First-principles data

Task: estimate the DFT (r2SCAN) result for face-centered cubic nickel.
Answer: density of states within about 0.2 eV of the Fermi level 1.221 states/eV per atom, mean Fermi velocity 3.579 10⁵ m/s, spin polarisation near the Fermi level -77.27 % and largest spin moment on one atom 0.732 μB
As measured, Ni (Fm-3m) has an ordered moment of 0.6 μB (for Ni, reduced to saturation at 0 K).